Computed values

C₇H₆As₂ (P2₁, #4), at the lattice parameters of C₇H₆P₂ by r2SCAN+D3(BJ) => calculated VBM–CBM gap 1.85 eV
PdCs₂S₂ (Cmc2₁, #36), (100)-plane biaxial strain: -1.2% by HSE => calculated VBM–CBM gap 2.23 eV
ThSi2-type YSi₂ by vdW-DF3-opt2 => calculated VBM–CBM gap 0.00 eV; vs experiment: YSi2 (phase not stated): band gap 0 eV (metallic, no gap)
cubic GeTe by PBE0 (remark: doubtful) => calculated VBM–CBM gap 1.07 eV; vs experiment: GeTe (R3m): optical gap 0.5 eV
Na₂SeO₄ (Cmcm, #63), uniaxial [010] strain of -0.75% by HSE06@PBE => calculated VBM–CBM gap 5.51 eV
Al₁₁Cr₄ (P1̄, #2), uniaxial [100] strain of +2.4% by GGA-PBEsol => calculated VBM–CBM gap 0.00 eV
SbGaSe₂Te (R3m, #160), pressurized to 2 GPa by rev-vdW-DF2 => calculated VBM–CBM gap 0.00 eV
VTiO₄ (Pmc2₁, #26) by HSE (remark: doubtful) => calculated VBM–CBM gap 2.67 eV
stannite SnCdCu₂Se₄ (I4̄2m, #121), uniaxial [100] strain of -1% by HSE => calculated VBM–CBM gap 0.64 eV; vs experiment: unstrained SnCdCu2Se4 (I-42m): band gap 0.96 eV
Ge₆SSe₂Te₃ (C2/m, #12) by DFT-LDA => calculated VBM–CBM gap 0.22 eV
SnNb₃Ge₅ (C2, #5), at the lattice parameters of V₃SnGe₅ by HISS+SOC => calculated VBM–CBM gap 0.00 eV
Au₂MgF₁₂ (P4̄m2, #115), pressurized to 2 GPa by GLLB-SC => calculated VBM–CBM gap 2.77 eV